chalcopyrite-type LiPN2 by DFT-PBE -> theoretical direct gap Eg,dir 4.674 eV
IrCuAl2 (space group No. 123), constrained to the NiCuAl2 lattice by DFT (LDA) -> DOS near EF (about ±0.2 eV) 0.237 states/eV per atom, average electron speed at the Fermi level 7.805 10⁵ m/s
ScGaAl2N4 (space group No. 82) by DFT-PBEsol -> elastic-constant Debye temperature TD 647.3 K
GaInN2 (space group No. 115) by DFT-PBEsol -> C33 220.0 GPa, C44 104.9 GPa, νH 0.298, HV (empirical estimate) 11.16 GPa, polycrystalline longitudinal sound velocity 6.228 km s⁻¹, vt (polycrystal) 3.340 km s⁻¹
AlB2-type ZrB2 (space group P6/mmm) by DFT-r2SCAN -> phonon-limited basal-plane resistivity at 300 K 4.863 micro-ohm cm, ρph(300 K) along c 5.940 micro-ohm cm, λ 0.127, mean free path le of conduction electrons at 300 K 47.20 nm [experiment: resistivity 9.2 μΩ cm (hexagonal), resistivity 9.2 μΩ cm (298 K)]
zinc-blende AlAs (space group F-43m), -1.2% uniaxial strain along [110] by PET-OMAD-S (machine-learned potential) -> V/N 22.8 Å³/atom [experiment: unstrained AlAs (F-43m): volume 22.67 Å³/atom (diffraction)]
ScAg2Al (space group No. 225) by DFT (LDA) -> DOS near EF (about ±0.2 eV) 0.390 states/eV per atom, average electron speed at the Fermi level 5.939 10⁵ m/s
D022 titanium trialuminide, at 9 GPa by DFT-r2SCAN -> theoretical Eg 0.00 eV [experiment: TiAl3 (phase not stated) at ambient pressure: band gap 0 eV (metallic, no gap)]